Simulation summary

Experiment gives Li2O (Fm-3m) a volume of 8.22 Å³/atom (diffraction). At the r2SCAN meta-GGA level, Li<sub>2</sub>O (space group Pn-3m, No. 224) shows a volume per atom of 12 Å3/atom.
According to optB86b-vdW, TaTiCN (space group P3m1, No. 156) (remark: doubtful) has an average v<sub>F</sub> of 3.666 10⁵ m/s.
At the GGA-PBEsol level, TlAlSb2 (space group P-4m2) (+1.5% shear strain between [100] and [001]) shows a mean NN distance of 2.729 Å, a minimum first-shell distance around Tl of 2.848 Å and a distance from thallium to the furthest atom in its first coordination sphere of 2.861 Å.
In the lab, unstrained ZnSe0.5Te0.5 (alloy, F-43m) shows a band gap of 2.3 eV. According to GGA-PBEsol, ordered ZnSe<sub>0.5</sub>Te<sub>0.5</sub> (space group R3m, No. 160) (+2.4% biaxial strain in the (0001) plane, other dimensions held) has a calculated smallest direct gap of 0.400 eV.
At the PET-OMat-S+D3(BJ) (machine-learned potential) level, Janus SnSSe (space group P3m1, No. 156) shows a shear modulus (VRH average) of 19.98 GPa, a modulus of elasticity (Hill average) of 50.51 GPa, a C<sub>11</sub> of 112.0 GPa, a C<sub>12</sub> of 31.28 GPa, a C<sub>13</sub> of 15.63 GPa and a C<sub>33</sub> of 32.94 GPa.
At the PET-OMat-S (machine-learned potential) level, SnGe3I8 (space group P-6m2) (remark: doubtful: it includes the strain energy of another functional's geometry) shows a formation energy from the elements of -0.4 eV/atom.
Experiment gives AlAs (F-43m) a volume of 22.67 Å³/atom (diffraction). According to RPBE, wurtzite AlAs (space group P6<sub>3</sub>mc, No. 186) has a volume per atom of 24 Å3/atom.
Measurements on BiTaO4 (phase not stated) find a density of 9.149 g/cm³ (from XRD lattice parameters). At the GGA-PBEsol level, BiTaO<sub>4</sub> (space group Cmmm, No. 65) shows a density ρ of 8.910 g/cm³, a mean NN distance of 2.040 Å, an a-axis length of 7.199 Å, a length of lattice vector b of 7.303 Å, a lattice parameter c of 3.218 Å and a mean Ta-site bond distance (CN = 6) of 2.013 Å.
According to CHGNet 0.3.0 (machine-learned potential), ordered Sn<sub>0.5</sub>Ge<sub>0.5</sub> (space group Fmmm, No. 69) has a volume per atom of 25 Å3/atom.
At the GGA-PBEsol level, Pb<sub>2</sub>MgS<sub>2</sub>Se (space group P-3m1, No. 164) shows a frequency of the lowest Γ-point optical mode (negative values denote imaginary frequencies) of 50.55 1/cm.
According to MACE-MPA-0 (machine-learned potential), Ba<sub>2</sub>LaCu<sub>2</sub>TlO<sub>7</sub> (space group Pmm2, No. 25) (-0.5% uniaxial strain along [001]) has a strain energy of 0.153 meV per atom and a tension-positive uniaxial stress of -0.632 GPa.
At the r2SCAN meta-GGA level, Zr<sub>3</sub>NbN<sub>4</sub> (space group P-6m2, No. 187) shows a volume per atom of 12 Å3/atom.